DFT results

[SCAN] ordered In0.5Al0.5Cl3 (space group #5), +0.5% biaxial strain parallel to (001): calculated energy gap = 4.37 eV
[r²SCAN] strontium diiodide (space group #189): ρ = 4.896 g/cm³, mean nearest-neighbor separation = 3.450 angstrom, cell length a = 8.908 angstrom, c-axis length = 5.056 angstrom, average distance from the Sr site to its 9 nearest neighbors = 3.552 angstrom [measured: SrI2 (Pbca): density = 4.42 g/cm³]
[HSE06+D3(BJ)] PoTeSe4 (space group #10), sheared by +1.8% between the [100] and [010] axes: calculated lowest direct bandgap = 0.630 eV
[MS2] Cs2NaTlF6 (cesium sodium thallium fluoride) (space group #225): calculated lowest direct bandgap = 4.107 eV
[PBEsol] intermetallic LaNiAl3 (space group #107): cell volume per atom = 18.9 Å^3/atom
[EAM (force field)] D019 Co3W (space group #194), -3% biaxial strain parallel to (10-10): cell volume per atom = 12.2 Å^3/atom [measured: unstrained Co3W (P63/mmc): volume = 11.69 Å³/atom (diffraction)]
[evGW0@r²SCAN] Li5AlO4 (space group P2/m): calculated lowest direct bandgap = 8.424 eV
[PBEsol] Sr3W2O9 (strontium tungsten oxide) (space group #166): bulk modulus B_0 = 122 GPa
[PBEsol] Zr2La2O5S2 (space group #139), P = 6 GPa: lowest zone-centre optic mode frequency (negative when imaginary) = 52.07 cm⁻¹
[HSE06] MnCo2Ge (manganese cobalt germanide) (space group #225), -3% biaxial strain parallel to (001): cell volume per atom = 11.4 Å^3/atom
[r²SCAN+D3(BJ)] Hf2ZrS2Se4 (space group C2/m), -1% biaxial strain in the (001) plane: cell volume per atom = 24.1 Å^3/atom
[PBEsol] Cd5ZnS5Se (space group P3m1) (remark: doubtful): total (electronic + ionic) dielectric constant = 9.7